tetragonal YScAg (I4mm) | HSE06 hybrid DFT | cell volume per atom 25.0 A^3/atom
Ag3PO4 (R3c) | DFT (PBEsol) | cell volume per atom 13.5 A^3/atom [experimental value: Ag3PO4 (P-43n): volume = 13.68 Å³/atom (diffraction)]
hexagonal SrZnOTe (P63mc) | DFT (PBEsol) | cell volume per atom 22.9 A^3/atom
rhombohedral GaAl3SbAs3 (R3m) | GFN1-xTB (tight binding) | cell volume per atom 23.3 A^3/atom
rhombohedral Mg2Pb3S3Se2 (R-3m), +2% biaxial strain in the (10-10) plane | HISS | cell volume per atom 24.4 A^3/atom
tetragonal Ti3RuAl2 (P4/mmm) | r2SCAN+D3(BJ)-ATM | cell volume per atom 15.2 A^3/atom
orthorhombic Y2PtCuAl4 (Amm2) | DFT (PBEsol) | cell volume per atom 18.1 A^3/atom
trigonal W2S3Te (P3m1), -1% uniaxial strain along [11-20] | r2SCAN+rVV10 | cell volume per atom 19.6 A^3/atom